Calculated properties

We ran MACE-MPA-0 (machine-learned potential) on Nb3MoSi4 (Pm) and found that its shear modulus (Hill average) is 80.56 GPa and its Young's modulus (Hill average) is 212.2 GPa.

When rhombohedral Ga2Al5As5Sb2 (R3m) is calculated with PET-OMAD-S (machine-learned potential), the shear modulus (Hill average) is 32.77 GPa and the Young's modulus (Hill average) is 83.26 GPa.

We ran PET-OMat-S (machine-learned potential) on monoclinic TaCo4Ni3Si4 (Pm) and found that its shear modulus (Hill average) is 59.43 GPa and its Young's modulus (Hill average) is 161.5 GPa.

When orthorhombic In4SbAs3 (Cmmm) is calculated with SevenNet-l3i5 (machine-learned potential), the shear modulus (Hill average) is 17.49 GPa and the Young's modulus (Hill average) is 47.42 GPa.

We ran MEAM (force field) on rhombohedral MnCo3 (R-3m) and found that its shear modulus (Hill average) is 42.87 GPa, its Young's modulus (Hill average) is 119.6 GPa, its elastic constant C11 is 308.3 GPa, its elastic constant C12 is 152.8 GPa, its elastic constant C13 is 107.3 GPa and its elastic constant C33 is 359.1 GPa.

When CdTe (F-43m) is measured, the shear modulus is 14 GPa (polycrystal, 298 K). When CdTe (zincblende, F-43m) is measured, the Young's modulus is 37 GPa. We ran bond-order (force field) on wurtzite CdTe (P63mc) and found that its shear modulus (Hill average) is 15.79 GPa, its Young's modulus (Hill average) is 41.47 GPa, its elastic constant C11 is 59.37 GPa, its elastic constant C12 is 27.84 GPa, its elastic constant C13 is 23.80 GPa and its elastic constant C33 is 63.43 GPa.

We ran MACE-MPA-0 (machine-learned potential) on cubic MnFeNi6 (Fm-3m) and found that its shear modulus (Hill average) is 104.2 GPa, its Young's modulus (Hill average) is 268.3 GPa, its elastic constant C11 is 306.9 GPa, its elastic constant C12 is 162.5 GPa, its elastic constant C44 is 133.2 GPa and its Poisson's ratio (Hill average) is 0.288.

We ran LDA on Bi2Sb2S3Te3 (R3m) and found that its shear modulus (Hill average) is 26.36 GPa, its Young's modulus (Hill average) is 65.94 GPa and its Poisson's ratio (Hill average) is 0.251.

When monoclinic LuNbO4 (P2_1) is calculated with GGA-PBEsol, the shear modulus (Hill average) is 84.57 GPa, the Young's modulus (Hill average) is 217.2 GPa, the Poisson's ratio (Hill average) is 0.284, the longitudinal speed of sound in a polycrystal is 5.924 km/s and the transverse speed of sound in a polycrystal is 3.253 km/s.

We ran PET-OMat-S (machine-learned potential) on cubic Fe4Co3Ni (Im-3m) and found that its shear modulus (Hill average) is 43.69 GPa, its Young's modulus (Hill average) is 120.6 GPa, its elastic constant C11 is 175.8 GPa, its elastic constant C12 is 163.2 GPa and its elastic constant C44 is 117.3 GPa.

When MgHgO2 (P3m1) is calculated with PET-OMat-S (machine-learned potential), the shear modulus (Hill average) is 29.79 GPa, the Young's modulus (Hill average) is 80.48 GPa, the elastic constant C11 is 118.2 GPa, the elastic constant C12 is 70.58 GPa, the elastic constant C13 is 59.30 GPa and the elastic constant C33 is 211.3 GPa.

When LaY3Al8 (I-42d) is calculated with PET-OMat-S (machine-learned potential), the shear modulus (Hill average) is 55.18 GPa, the Young's modulus (Hill average) is 131.9 GPa, the highest zone-centre vibration of the computed cell is 365.2 cm⁻¹, the energy relative to the P-4m2 order is -0.275 meV/atom, the Poisson's ratio (Hill average) is 0.195 and the longitudinal speed of sound in a polycrystal is 5.957 km/s.

When tetragonal InGa3Al2P6 (P-4m2) is calculated with GFN1-xTB (tight binding), the shear modulus (Hill average) is 35.17 GPa, the Young's modulus (Hill average) is 90.65 GPa, the elastic constant C11 is 122.2 GPa, the elastic constant C12 is 36.42 GPa, the elastic constant C13 is 55.68 GPa and the elastic constant C33 is 103.7 GPa.

When Hg6Sb3As (R-3m) is calculated with SevenNet-l3i5 (machine-learned potential), the shear modulus (Hill average) is 3.55 GPa, the Young's modulus (Hill average) is 10.32 GPa, the elastic constant C11 is 37.60 GPa, the elastic constant C12 is 31.63 GPa, the elastic constant C13 is 33.43 GPa and the elastic constant C33 is 51.10 GPa.

We ran SevenNet-l3i5 (machine-learned potential) on Sc2YAlO6 (R3) and found that its shear modulus (Hill average) is 75.83 GPa, its Young's modulus (Hill average) is 196.8 GPa, its elastic constant C11 is 303.1 GPa, its elastic constant C12 is 149.7 GPa, its elastic constant C13 is 94.13 GPa and its elastic constant C33 is 216.6 GPa.

Measurements on HfO2 (P21/c) find a shear modulus of 109.2 GPa (powder, sonic resonance at room temperature). Measurements on HfO2 (phase not stated) find a Young's modulus of 220 GPa and a Poisson's ratio of 0.2. We ran r²SCAN on rutile HfO2 (remark: doubtful: two programs disagree under PBEsol) and found that its shear modulus (Hill average) is 112.2 GPa, its Young's modulus (Hill average) is 290.5 GPa, its elastic constant C33 is 506.7 GPa and its Poisson's ratio (Hill average) is 0.294.